Simulation summary

InGa3TeSe3 (space group P3m1), +3% biaxial strain in the (0001) plane
functional: PBE+D3(BJ)
strain normal to the (0001) plane: -2.442 %

rhombohedral hafnium tungsten carbide HfWC2 (space group R-3m), +1% strain applied along the [1-100] axis
functional: MACE-MPA-0 (machine-learned potential)
energy relative to the unstrained cell: 1.449 meV/atom
uniaxial stress, positive in tension: 4.136 GPa

rock-salt lanthanum monosulfide (space group Fm-3m)
functional: DFT (PBE)
volume: 26 Å³ per atom
observed: volume = 24.24 Å³/atom (diffraction)

orthorhombic Ti-W compound TiW (space group Cmme)
functional: EAM (force field)
remark: without LO-TO splitting
highest zone-center phonon frequency: 282 cm⁻¹

rhombohedral Co-Ti-Al compound CoTiAl2 (space group R3m)
functional: DFT (PBEsol)
density of states within about 0.2 eV of the Fermi level: 0.978 states/eV per atom
mean Fermi velocity: 2.191 10⁵ m/s
Drude plasma energy (mean over directions): 3.613 eV
Drude plasma energy (in the basal plane): 3.811 eV
Drude plasma energy (along c): 3.180 eV
resistivity times mean free path, ρλ (mean over directions): 11.31 10⁻¹⁶ Ω m²

orthorhombic scandium tantalate (ScTaO4) (space group Cmmm)
functional: DFT (PBEsol)
lattice constant a: 6.660 Å
lattice constant b: 6.852 Å
lattice constant c: 3.112 Å
density: 6.780 g/cm³
mean distance to the nearest neighbour: 1.997 Å
shortest distance from Ta to its first shell of neighbours: 1.959 Å

Pd3P2S8 (space group P-3m1), +3% uniaxial strain along [1-100], other dimensions held
functional: HSE06@PBE
calculated band gap: 2.5 eV
observed: unstrained Pd3P2S8 (P-3m1): band gap = 2.2 eV

orthorhombic rubidium vanadium manganese oxide RbVMnO6 (space group Imma)
functional: DFT-LDA
formation energy: -2.0 eV per atom

face-centered cubic palladium
functional: r2SCAN meta-GGA
volume: 15 Å³ per atom
observed: volume = 14.75 Å³/atom (diffraction)

tetragonal lead titanium tin oxide Pb2TiSnO6 (space group P4/mmm)
functional: DFT-LDA
mean electron effective mass: 0.28 electron masses

orthorhombic vanadium chromium oxide V3CrO8 (space group Cmmm), +0.5% (001) biaxial strain
functional: DFT (PBEsol)
lattice constant a: 6.401 Å
lattice constant b: 6.426 Å
lattice constant c: 5.609 Å
density: 4.790 g/cm³
mean distance to the nearest neighbour: 1.888 Å
shortest distance from Cr to its first shell of neighbours: 1.923 Å

tetragonal lanthanum manganese aluminum oxide La2MnAlO6 (space group P4/mmm)
functional: DFT (PBE)
remark: doubtful: it includes the strain energy of another functional's geometry
formation energy: -2.9 eV per atom

monoclinic Hf3Ti3N4O6 (space group Cm), -1.2% (001) biaxial strain
functional: r2SCAN meta-GGA
longest distance from Hf to its first shell of neighbours: 2.208 Å
strain normal to the (001) plane: 0.854 %

trigonal zirconium tantalum telluride ZrTaTe4 (space group P-3m1), -1.5% strain applied along the [11-20] axis
functional: DFT-LDA
volume: 26 Å³ per atom

CdHgPCl (space group Pmm2), +2.4% biaxial strain in the (010) plane
functional: PBE+D3(BJ)
remark: without LO-TO splitting
highest zone-center phonon frequency: 371 cm⁻¹

orthorhombic ordered W0.25Mo0.75C (space group Pmm2), +2.4% equibiaxial strain in (001), other strain components zero
functional: DFT (PBE)
density of states within about 0.2 eV of the Fermi level: 0.210 states/eV per atom
energy relative to the unstrained cell: 31.95 meV/atom
mean in-plane stress, positive in tension: 19.41 GPa

rhombohedral GeSb2S4 (space group R3m)
functional: DFT (PBE)
remark: doubtful: it includes the strain energy of another functional's geometry
formation energy: -0.2 eV per atom

trigonal hafnium tantalum carbide Hf2TaC3 (space group P-3m1)
functional: PET-OMAD-S (machine-learned potential)
volume: 12 Å³ per atom

monoclinic silver orthovanadate
functional: r2SCAN meta-GGA
remark: doubtful
mean electron effective mass: 1.68 electron masses

SnSSe, ultrathin sheet
functional: WC
ionization potential: 6.1 eV

WTa5Cr2N8 (space group Cm), on the lattice of WMo5Cr2N8
functional: HSE06 hybrid DFT
remark: doubtful: the run may have ended in a false, metastable or unconverged electronic or spin state
largest spin moment on one atom: 0.539 μB

NbMoS3Se, ultrathin sheet, +1% in-plane biaxial strain
functional: GFN1-xTB (tight binding)
calculated band gap: 0.0 eV

Te (space group Pm-3m), started as Pmma
functional: PBE+D3(BJ)
density: 6.828 g/cm³
mean distance to the nearest neighbour: 3.142 Å
lattice constant a: 3.142 Å
shortest distance from Te to another atom: 3.142 Å
observed: Te (hexagonal-rhombohedral, metallic, P3121): density = 6.24 g/cm³

rhombohedral zinc gold scandium oxide ZnAuScO4 (space group R3m)
functional: MACE-MPA-0 (machine-learned potential)
lowest optical phonon at the zone centre (negative if imaginary): -134.4 cm⁻¹

orthorhombic tantalum sulfide Ta2S5 (space group Cmmm)
functional: MACE-MPA-0 (machine-learned potential)
remark: without LO-TO splitting
highest zone-center phonon frequency: 363 cm⁻¹

trigonal ordered GaSe0.5S0.5 (space group P3m1)
functional: r2SCAN meta-GGA
calculated smallest direct gap: 1.707 eV

NiCu2Zn (space group P4/mmm), at 4 GPa
functional: DFT (PBEsol)
density of states within about 0.2 eV of the Fermi level: 0.281 states/eV per atom
mean Fermi velocity: 6.348 10⁵ m/s

monoclinic ordered Ge0.75Si0.25O2 (space group C2/m), +2.25% strain applied along the [100] axis
functional: PET-OMat-S+D3(BJ) (machine-learned potential)
energy relative to the unstrained cell: 2.762 meV/atom
uniaxial stress, positive in tension: 4.603 GPa

Na2MnZnSb2 (space group P-4m2)
functional: DFT (PBE)
lattice constant a: 4.418 Å
lattice constant c: 7.533 Å
density: 4.629 g/cm³
mean distance to the nearest neighbour: 2.932 Å

CrMoN2 (space group Pmm2), +2% biaxial strain in the (001) plane
functional: DFT (PBE)
density of states within about 0.2 eV of the Fermi level: 0.693 states/eV per atom
mean Fermi velocity: 3.310 10⁵ m/s
energy relative to the unstrained cell: 16.88 meV/atom
mean in-plane stress, positive in tension: 14.45 GPa

monoclinic platinum palladium silicide Pt3PdSi4 (space group Pm)
functional: DFT (PBEsol)
calculated band gap: 0.0 eV

tetragonal WSeO6 (space group P4/mmm)
functional: PET-OMat-S (machine-learned potential)
remark: without LO-TO splitting
highest zone-center phonon frequency: 815 cm⁻¹